Au₂SbAsS₄ (P1), -1% biaxial strain in the (010) plane by HSEsol => calculated band gap 1.65 eV
Dy₄Ni₄BiSb₃ (P-43m) by HSE06 => calculated band gap 0.00 eV
LaCd2HgSi (I4mm) by HSE06 => calculated band gap 0.00 eV
Cu2InScO4 (C2/m) by evGW0@r2SCAN => calculated band gap 2.58 eV
ordered Cd₀.₂₅Zn₀.₇₅O (Amm2), on the lattice of MgZn3O4 by HSE06 => calculated band gap 1.99 eV [experimental value: Cd0.25Zn0.75O (alloy, P63mc): band gap 2.46 eV (film, near-band-edge luminescence)]
CsCl-type RhHf by HSE06 => calculated band gap 0.00 eV [experimental value: RhHf (phase not stated): band gap 0 eV (a metal, no gap)]
cadmoselite (cadmium(II) selenide), -1.5% uniaxial strain along [11-20] by DD-r2SCANH => calculated band gap 1.62 eV [experimental value: unstrained CdSe (P63mc): band gap 1.8 eV (295 K)]
TaPtCu (P-6m2) by LDA => calculated band gap 0.00 eV
Cs₄TlBr₅ (I4), +1% biaxial strain in the (001) plane, other dimensions held by HSE06 => calculated band gap 4.87 eV
VWAuPt (Pmmm) by HSE06 => calculated band gap 0.00 eV
Cd₄Zn₂Se₅Te (P3m1), at 0.5 GPa by r²SCAN => calculated band gap 0.35 eV
Mn₂Co₃Al (Cmmm) by HSEsol => calculated band gap 0.00 eV
NiPdZn₂As₂ (P-4m2), -1.5% uniaxial strain along [100] by HSE12s => calculated band gap 0.00 eV
ordered AgBr₀.₅I₁.₂₅Cl₀.₂₅ (Cm) by rVV10 => calculated band gap 0.00 eV
TeO3 (P6322) by TASK => calculated band gap 1.37 eV [experimental value: TeO3 (R-3c): optical gap 3.1 eV (at an unstated temperature, by diffuse reflectance)]
Ra₂SO (Imm2) by PBEsol => calculated band gap 1.80 eV